Computed values

We ran MACE-MPA-0 (machine-learned potential) on CaScCu2Si2 (P-3m1) and found that its elastic constant C44 is 36.54 GPa, its Poisson's ratio (Hill average) is 0.210, its longitudinal speed of sound in a polycrystal is 5.489 km/s, its transverse speed of sound in a polycrystal is 3.326 km/s and its elastic Debye temperature is 418.0 K.
We ran HISS+SOC on monoclinic Cd3In2GaP3Se3 (Cm) (at a pressure of 3 GPa) and found that its volume is 25 Å³ per atom.
When Nb6C5 (C2/m) is measured, the volume is 12.00 Å³/atom (diffraction). We ran DFT (r2SCAN) on monoclinic Nb6C5 and found that its volume is 12 Å³ per atom.
We ran LDA (VWN) on tetragonal Pt3IrSi2 (P-4m2) and found that its calculated band gap is 0.0 eV.
We ran DFT-LDA on orthorhombic Mo2RhPt (Pmmm) and found that its density of states within about 0.2 eV of the Fermi level is 0.744 states/eV per atom and its mean Fermi velocity is 4.283 10⁵ m/s.
When cubic Y2AuPd (Fm-3m) is calculated with DFT (PBEsol), the elastic constant C44 is 34.62 GPa, the Drude plasma energy (mean over directions) is 5.968 eV, the resistivity times mean free path, ρλ (mean over directions) is 9.086 10⁻¹⁶ Ω m², the Poisson's ratio (Hill average) is 0.353, the longitudinal speed of sound in a polycrystal is 3.899 km/s and the transverse speed of sound in a polycrystal is 1.858 km/s.
When cubic TiAuIn (F-43m) is calculated with WC, the volume is 20 Å³ per atom.
We ran r2SCAN+D3(BJ) on Pt2S2SeTe (Pm) and found that its volume is 20 Å³ per atom.
We ran DFT (PBEsol) on tetragonal AgCuHgSnTe4 (I-4) (at a pressure of 4 GPa) and found that its lowest optical phonon at the zone centre (negative if imaginary) is 13.73 cm⁻¹.
We ran hybrid DFT (HSE06) on rhombohedral Sr2PtAl (R3m) (uniaxial [11-20] strain of -1%) and found that its density of states within about 0.2 eV of the Fermi level is 0.659 states/eV per atom, its mean Fermi velocity is 5.327 10⁵ m/s, its energy relative to the unstrained cell is 0.460 meV/atom and its uniaxial stress, positive in tension is -0.354 GPa.
When Ge2STe (R-3m) is calculated with DFT (r2SCAN), the lowest optical phonon at the zone centre (negative if imaginary) is -155.2 cm⁻¹.
When TiAu4 (I4/m) is calculated with PET-OMat-S (machine-learned potential), the lowest optical phonon at the zone centre (negative if imaginary) is 66.04 cm⁻¹.
We ran DFT (r2SCAN) on tetragonal Na4Zn (I4/mmm) and found that its lowest optical phonon at the zone centre (negative if imaginary) is 50.34 cm⁻¹.
In the lab, ZnGeAs2 (I-42d) shows a volume of 22.40 Å³/atom (diffraction). When chalcopyrite ZnGeAs2 is calculated with LAK, the volume is 24 Å³ per atom.
When rhombohedral FrInSe2 (R-3m) is calculated with MS0, the mean electron mass is 0.14 electron masses.
When triclinic I8BrCl3 (P1) (-1.5% (100) biaxial strain) is calculated with HSE06+D3(BJ), the lowest optical phonon at the zone centre (negative if imaginary) is 14.83 cm⁻¹.
We ran OFR2 on Si3Ge2Sn (I-4m2) (+2.4% uniaxial strain along [001], other dimensions held) and found that its energy relative to the unstrained cell is 3.629 meV/atom and its uniaxial stress, positive in tension is 2.706 GPa.
We ran DFT (PBEsol) on tetragonal Ti3Mo5 (P-4m2) and found that its elastic constant C33 is 318.1 GPa, its elastic constant C44 is 35.55 GPa, its Poisson's ratio (Hill average) is 0.382, its longitudinal speed of sound in a polycrystal is 5.773 km/s, its transverse speed of sound in a polycrystal is 2.520 km/s and its elastic Debye temperature is 341.1 K.
When Nb3MoRu2 (P4/mmm) is calculated with DFT (PBEsol), the lowest optical phonon at the zone centre (negative if imaginary) is 89.51 cm⁻¹, the resistivity from phonons at 300 K (in the basal plane) is 81.36 μΩ cm, the resistivity from phonons at 300 K (along c) is 102.9 μΩ cm, the electron-phonon coupling constant λ is 1.470 and the electrons' mean free path at 300 K is 2.697 nm.
When tetragonal Ta2VMo3 (P4/mmm) (in the unit cell of Ta2NbMo3) is calculated with LAK, the calculated band gap is 0.0 eV.
We ran DFT (PBEsol) on rhombohedral Ba2SrRe2O8 (R-3m) (remark: not the ground state) and found that its highest zone-centre vibration of the computed cell is 848.4 cm⁻¹.
We ran r2SCAN+rVV10 on cubic LiAu2Sn (Fm-3m) and found that its volume is 18 Å³ per atom.
We ran DFT (r2SCAN) on tetragonal RbBaAs (P4/nmm) (in the unit cell of RbBaSb) and found that its mean distance to the nearest neighbour is 3.618 Å and its mean distance from the As site to its 8 nearest neighbours is 3.709 Å.
When rhombohedral TlSbF6 (R-3m) is calculated with r2SCAN0, the calculated band gap is 6.6 eV.